Simulation summary

1. RuNiPtGa (#216): DFT-r2SCAN D(E) averaged from about 0.2 eV below to about 0.2 eV above E_F 1.454 states/eV per atom, avg. Fermi velocity v_F 1.606 10⁵ m/s
2. MoMn₃S₄ (#215): PBEsol+DMFT highest long-lived on-site d-electron moment in the paramagnetic (PM) phase 3.736 μ_B, maximum instantaneous local moment of a d shell 3.864 μ_B
3. PSF₃ (#31), at 6 GPa: vdW-DF-cx harmonic average of the effective mass of holes over crystal directions 1.473 m₀
4. NbMnNi₂ (#139), parallel spins: rVV10 V/N 12.9 Å^3/atom
5. Cu₂Au₃Sn (#65): DFT-HSE06 V/N 16.7 Å^3/atom
6. CdWN₂ (#194): DFT-PBEsol calculated band gap E_g 0.00 eV
7. BaNiCu₂ (#160): DFT-r2SCAN unit-cell edge length a 4.201 Å, unit-cell edge length c 16.12 Å, theoretical density 6.533 g/cc, nearest-neighbor distance averaged over all atoms 2.561 Å, shortest bond length from Ba to its first coordination sphere 2.930 Å, distance from Ba to its farthest first-shell neighbor 2.966 Å
8. La₂Cu₂AlInGa₄ (#25): DFT-PBEsol (remark: without LO-TO splitting) ω_max(Γ) 289 cm⁻¹
9. SrCaCu2As2 (P-3m1), -1.5% uniaxial strain along [0001]: PET-OMAD-S (machine-learned potential) E_strained − E_unstrained 0.992 meV/atom, longitudinal stress in uniaxial tension (+) or compression (−) -1.029 GPa
10. ZnGa₂SnO₆ (#187): r²SCAN+D3(BJ) formation enthalpy -1.58 eV per atom
11. Ba₂HfNbO₆ (#225), biaxially strained by +2% in the (111) plane: DFT-PBEsol D(E) averaged from about 0.2 eV below to about 0.2 eV above E_F 0.227 states/eV per atom, E_strained − E_unstrained 10.03 meV/atom, direction-averaged in-plane stress σ_ip (positive for tension) 5.888 GPa
12. IrPd₂ (#139), at 4 GPa: DFT-r2SCAN volumetric strain -1.601 %
13. Ti₁₀Zn₈InGa (#139): r²SCAN+SOC D(E) averaged from about 0.4 eV below to about 0.4 eV above E_F 0.923 states/eV per atom
14. C6H6BrN (P21/m): r²SCAN+D3(BJ) unit-cell edge length a 6.091 Å, lattice parameter b 6.457 Å, unit-cell edge length c 7.823 Å, theoretical density 1.859 g/cc, nearest-neighbor distance averaged over all atoms 1.200 Å, conventional unit cell angle β 93.01 °; vs measured: a = 6.189, b = 6.614, c = 7.835 Å (single crystal, 120 K, single-crystal X-ray diffraction, on the paper's own axes)
15. L12 Ni₃Sn, ε_[001] = -1.2%, uniaxial: PET-OMat-S (machine-learned potential) V/N 12.9 Å^3/atom; vs measured: unstrained Ni3Sn (Pm-3m): volume 13.03 Å³/atom (diffraction)
16. Hf4PbC2As (P-6m2): DFT-PBEsol formation enthalpy -0.90 eV per atom
17. W₃Pb (#223): PET-OMat-S (machine-learned potential) V/N 17.6 Å^3/atom
18. CoSe (#166), fixed MnSe cell: DFT-PBEsol net magnetization 0.00 μB per atom
19. HfPdGa (#189): DFT-HSE06 arithmetic mean of the Voigt and Reuss shear moduli 77.53 GPa, Hill-averaged Young's modulus 199.5 GPa, c11 258.4 GPa, c12 100.3 GPa, c13 120.1 GPa, c33 206.8 GPa
20. YNiMn (#51): TM formation enthalpy 0.06 eV per atom
21. Mn₃Ge (#221), 120° spin structure: DFT-PBEsol (remark: doubtful) energy difference ΔE with respect to the FM-initialised solution -25.56 meV per Mn atom
22. SrGeF (#166): HSEsol calculated E_g^dir 1.197 eV, harmonic average of the effective mass of holes over crystal directions 0.982 m₀
23. CoAl₂SO₈ (#65), biaxially strained by -1.6% in the (001) plane: DFT-PBEsol net magnetization 0.08 μB per atom
24. SnIBr₂ (#12), biaxially strained by -1% in the (001) plane: HSE06+D3 unit-cell edge length a 7.345 Å, lattice parameter b 12.26 Å, unit-cell edge length c 8.720 Å, theoretical density 3.645 g/cc, nearest-neighbor distance averaged over all atoms 2.516 Å, shortest bond length from Br to its first coordination sphere 2.469 Å
25. Ru₇Al₂ (#164): optB88-vdW+SOC D(E) averaged from about 0.2 eV below to about 0.2 eV above E_F 0.963 states/eV per atom, highest spin moment of any atom 0.994 μ_B, magnitude of the largest atomic orbital magnetic moment 0.034 μ_B
26. tetragonal Cr₂B, at 3 GPa: PBEsol+DMFT highest long-lived on-site d-electron moment in the paramagnetic (PM) phase 0.201 μ_B, maximum instantaneous local moment of a d shell 1.905 μ_B, quasi-particle mass in units of the bare band mass 1.242
27. Al₅CuSe₆S₂ (#160): DFT-PBEsol V/N 19.8 Å^3/atom
28. Cd4ZnS5 (I-4m2): DFT-r2SCAN harmonic average of the effective mass of holes over crystal directions 0.371 m₀
29. Ru₅NiSi₆ (#12): DFT-PBEsol D(E) averaged from about 0.4 eV below to about 0.4 eV above E_F 0.434 states/eV per atom
30. ordered PbS₀.₅Se₀.₅ (#166): revTPSS calculated band gap E_g 0.40 eV; vs measured: PbS0.5Se0.5 (alloy, Fm-3m): band gap 0.33 eV (300 K)
31. chalcopyrite CdSnP₂, sheared by +5.4% between the [110] and [001] axes: AK13 CBM effective mass 0.14 m₀; vs measured: unstrained CdSnP2 (I-42d): electron mass 0.035 m_e (density-of-states)
32. LiTaO₂ (#194): mTASK calculated E_g^dir 2.376 eV